DFT results

At the PET-MAD-S 1.6 (machine-learned potential) level, ThCr2Si2-type Ru2BaAs2 (I4/mmm) shows a volume of 21.5 Å³ per atom.
According to MACE-MPA-0 (machine-learned potential), AlNi6Sb (Pmm2) has a volume of 12.1 Å³ per atom.
According to DFT-PBEsol, InScO3 (R3c) has a volume of 12.1 Å³ per atom.
At the DFT-PBEsol level, Rb4HCl3 (P4/mmm) shows a volume of 33.4 Å³ per atom.
At the PET-OMat-S (machine-learned potential) level, Al3InSc2N6 (P31m) shows a volume of 12.8 Å³ per atom.
According to PET-OMat-S+D3(BJ) (machine-learned potential), CdZn2S3 (Cmc2_1) has a volume of 21.2 Å³ per atom.
At the PBE+D3(BJ) level, Sn3Sr2BaO9 (P-3m1) shows a volume of 14.2 Å³ per atom.
At the rVV10 level, SnScGeSbSe3S2 (P3m1) shows a volume of 25.1 Å³ per atom.
According to DFT-PBE, ordered In0.5Ga0.5P (Pmn2_1) has a volume of 23.5 Å³ per atom.
According to DFT (LDA), wurtzite GaN (P63mc) has a volume of 11.2 Å³ per atom. Experimentally, it has a volume of 11.52 Å³/atom (diffraction).
According to DFT-PBEsol, AgSbO3 (P4/mbm) has a volume of 12.0 Å³ per atom. As measured, AgSbO3 (Fd-3m) has a volume of 13.44 Å³/atom (298 K, diffraction).
According to DFT-PBE, MoNb (Cmmm) has a volume of 16.8 Å³ per atom.